Computed values

formula, symmetry, system, theory, remark, result, expt.
BaCu2GeS4, P3121, (10-13) surface, DFT (r2SCAN), may be polar, surface energy 0.6 J m-2, -
hexagonal La2O2S, -, -, hybrid DFT (HSE06), -, calculated bandgap energy 4.1 eV, -
(310) CaCu4Sn2 surface, "I4/mcm, tetragonal", -, DFT (r2SCAN), "on (310), C next to Cu, O to Ca", r2SCAN activation energy for dissociation of adsorbed CO2 0.92 eV; CO2 dissociation TS energy (r2SCAN) -0.90 eV, -
FeIrBr6, "P-31c, trigonal", -, r2SCAN+U+rVV10, -, rigidity modulus 13 GPa; Young modulus 33 GPa, -
inverse perovskite Ca3TlN, -, -, DFT-PBEsol, -, net magnetization 0.0 μB/atom, -
CaLaNi17, "R3m, rhombohedral", -, DFT (r2SCAN), -, B_0 154 GPa, -
Ge8Te7Se, "R3m, rhombohedral", -, G₀W₀@r2SCAN, -, calculated G0W0 band gap 0.61 eV, -
Cu7Au6, "R-3m, rhombohedral", -, DFT (r2SCAN), -, mean atomic volume 14 Å³/atom, -
In2TeSe, "P-6m2, hexagonal", -, hybrid DFT (HSE06), -, calculated bandgap energy 0.7 eV, -
alpha'-Sr2SiO4, "Pnma, orthorhombic", "neutral silicon vacancy (VSi), Si-rich", DFT (r2SCAN), -, ΔE_f 13.3 eV, -
(010) perovskite LuGaO3 surface, "Pnma, orthorhombic", -, DFT (r2SCAN), -, surface energy 1.5 J m-2, -
chalcopyrite CuInSe2, I-42d, -, HSE06+D3, -, mean atomic volume 24 Å³/atom, volume 24.29 Å³/atom (diffraction)
ScHf3Si4, Pmm2, -, DFT (r2SCAN), -, net magnetization 0.0 μB/atom, -
Na5AgO4, "C2/m, monoclinic", -, DFT (r2SCAN), -, mean atomic volume 15 Å³/atom, -
(10-10) Zr3Ti2Ga3 surface, "P63/mcm, hexagonal", -, DFT (r2SCAN), -, surface energy 1.9 J m-2, -
AgCdVO4, "Pnma, orthorhombic", -, hybrid DFT (HSE06), -, calculated bandgap energy 3.5 eV, -
Zr5O2N, "C2/c, monoclinic", sulfur at an interstitial site (S_i), DFT (r2SCAN), -, effective volume of one added sulfur atom 19.3 Å³; S-induced change in net cell magnetic moment (one atom added) 0.00 Bohr magnetons, -
SrMg2Cd9, "I41/amd, tetragonal", -, DFT-PBEsol, -, formation energy -0.2 eV per atom, -
Zr3OsO, Cmcm, (010) surface, DFT (r2SCAN), -, surface energy 1.5 J m-2, -
SNAS (Sr3Al3NbSi2O14), -, -, hybrid DFT (HSE06), -, calculated bandgap energy 5.7 eV, -
Fe7Ni2, "P-3m1, trigonal", -, DFT (r2SCAN), -, rigidity modulus 88 GPa; Young modulus 229 GPa, -
kesterite Ag2ZnSnS4, -, -, an optimally tuned hybrid with spin-orbit coupling, -, calculated bandgap energy 1.9 eV, -
Zn2Si2SbAs3, "C2, monoclinic", carbon replacing arsenic (CAs), "the study of a defect (r2SCAN, against HSE06's band edges)", -, defect formation enthalpy at mid-gap E_F under the growth conditions most favourable to the defect 1.70 eV, -
(100) Sc2Ti3Si4 surface, "P21/c, monoclinic", -, DFT (r2SCAN), -, work function φ 4.8 eV, -
(001) TlAgS surface, "Pnma, orthorhombic", -, the study of adsorption in HSE06+D4 (starting from r2SCAN's structures), -, E_ads(O) from HSE06+D4 2.05 eV; E_ads(S) from HSE06+D4 0.57 eV; HSE06-D4 adsorption energy of O relative to that of S 1.484 eV, -
litharge (PbO), -, start: r²SCAN, G₀W₀@r2SCAN, -, "minimum direct G0W0 band gap (r2SCAN starting point) 3.33 eV; ΔE_g (direct minus fundamental, G0W0 from r²SCAN) 1.24 eV", "smallest direct gap 2.84 eV (300 K, optical absorption)"
luzonite-type InGa3As4, -, -, HSE06+D3, -, calculated minimum direct band gap 1.16 eV; calculated energy gap including spin-orbit interaction 1.04 eV; D_calc 5.55 g/cm^3; energy above the convex hull of competing phases 19 meV per atom, "In0.25Ga0.75As (alloy, F-43m): band gap 1.18 eV (film, strained on GaAs, optical measurement)"
In2Se5, "C2/m, monoclinic", manganese replacing indium (MnIn), "the study of a defect (r2SCAN+rVV10, against HSE06's band edges)", -, defect formation enthalpy at mid-gap E_F under the growth conditions most favourable to the defect 0.05 eV, -
ZrW2O8, "P-3m1, trigonal", -, G0W0 with spin-orbit coupling, -, calculated bandgap energy 5.7 eV, ZrW2O8 (P213): band gap 4.0 eV (powder)
CaRu2O6, P-31m, (0001) surface, DFT (r2SCAN), -, surface energy 0.9 J m-2, -
PbMgCdO4, "Imma, orthorhombic", -, "r2SCAN+rVV10, averaged at 300 K", -, average hole effective mass 4.35 m_e, -
Hf3AlC2 MAX phase, "P63/mmc, hexagonal", -, DFT (r2SCAN), -, D_calc 10.65 g/cm^3; energy above the convex hull of competing phases -1 meV per atom; cohesive energy 7.22 eV per atom; D(E_F) 0.22 per eV per atom, density 10.65 g/cm³ (theoretical density from lattice parameters)